Calculated properties

tetragonal ordered Al0.5Ga0.5Sb (space group P-4m2, no. 115) / DFT (PBE) / wavenumber of the lowest-lying optical phonon at the Brillouin zone centre (negative if imaginary) 58.87 cm⁻¹
rhombohedral ordered Hg0.5Zn0.5S0.5Se0.5 (space group R3m, no. 160), -3.6% uniaxial strain along [0001] / PET-OMAD-S (machine-learned potential) / wavenumber of the lowest-lying optical phonon at the Brillouin zone centre (negative if imaginary) 29.41 cm⁻¹
Na4SSe (space group P4/mmm) / DFT (PBEsol) / wavenumber of the lowest-lying optical phonon at the Brillouin zone centre (negative if imaginary) 116.3 cm⁻¹
trigonal NiAl2 (space group P-3m1, no. 164), +0.5% biaxial strain in the (0001) plane / SevenNet-0 (machine-learned potential) / wavenumber of the lowest-lying optical phonon at the Brillouin zone centre (negative if imaginary) 172.4 cm⁻¹
monoclinic In4AlGa3N7As (space group Pm, no. 6) / PET-MAD-S 1.6 (machine-learned potential) / wavenumber of the lowest-lying optical phonon at the Brillouin zone centre (negative if imaginary) 73.79 cm⁻¹
hexagonal AlZn (space group P-6m2, no. 187) / DFT (PBEsol) / wavenumber of the lowest-lying optical phonon at the Brillouin zone centre (negative if imaginary) 102.9 cm⁻¹
tetragonal Sr2PbNbO6 (space group I4/m, no. 87) / MACE-MPA-0 (machine-learned potential) / wavenumber of the lowest-lying optical phonon at the Brillouin zone centre (negative if imaginary) -121.8 cm⁻¹
cubic InAlO3 (space group Pm-3m, no. 221) / SevenNet-l3i5 (machine-learned potential) / wavenumber of the lowest-lying optical phonon at the Brillouin zone centre (negative if imaginary) -181.2 cm⁻¹
tetragonal RuNi (space group P4/mmm, no. 123), +3% uniaxial strain along [100], other dimensions held / DFT (PBEsol) / wavenumber of the lowest-lying optical phonon at the Brillouin zone centre (negative if imaginary) 173.7 cm⁻¹
fluorite TiO2 (space group Fm-3m, no. 225) / PET-MAD-S 1.6 (machine-learned potential) / wavenumber of the lowest-lying optical phonon at the Brillouin zone centre (negative if imaginary) -84.67 cm⁻¹
TiSiC2 (space group P3m1), +1% biaxial strain in the (0001) plane / r2SCAN meta-GGA / wavenumber of the lowest-lying optical phonon at the Brillouin zone centre (negative if imaginary) 74.97 cm⁻¹ / ε_∞ (isotropic average) 11.21 / orientationally averaged refractive index in the long-wavelength limit 3.349
K2NiF4-type Sr2TiO4, -1% biaxial strain in the (110) plane / DFT (PBE) / wavenumber of the lowest-lying optical phonon at the Brillouin zone centre (negative if imaginary) 98.28 cm⁻¹ / ε_∞ (isotropic average) 4.998 / orientationally averaged refractive index in the long-wavelength limit 2.236; vs experimental value: unstrained Sr2TiO4 (I4/mmm): electronic permittivity 4.5 (powder, infrared reflectivity fit)
tetragonal MoFeB2 (space group I41md, no. 109) / SevenNet-0 (machine-learned potential) / wavenumber of the lowest-lying optical phonon at the Brillouin zone centre (negative if imaginary) 77.38 cm⁻¹
Ga2TeSe (space group P-6m2), at 3 GPa / rVV10 / wavenumber of the lowest-lying optical phonon at the Brillouin zone centre (negative if imaginary) 30.06 cm⁻¹
cubic Ba2AgSb (space group Fm-3m, no. 225) / revPBE+D3(BJ) / wavenumber of the lowest-lying optical phonon at the Brillouin zone centre (negative if imaginary) 70.62 cm⁻¹
tetragonal perovskite BaTiO3 / DFT (PBE) / wavenumber of the lowest-lying optical phonon at the Brillouin zone centre (negative if imaginary) -132.8 cm⁻¹ / ε_∞ (isotropic average) 5.828 / orientationally averaged refractive index in the long-wavelength limit 2.414 / refractive index difference n_e − n_o -0.223; vs experimental value: electronic permittivity 5.8 (square of refractive index), refractive index 2.4 (average), size of the birefringence 0.097 (single crystal, at 450 nm)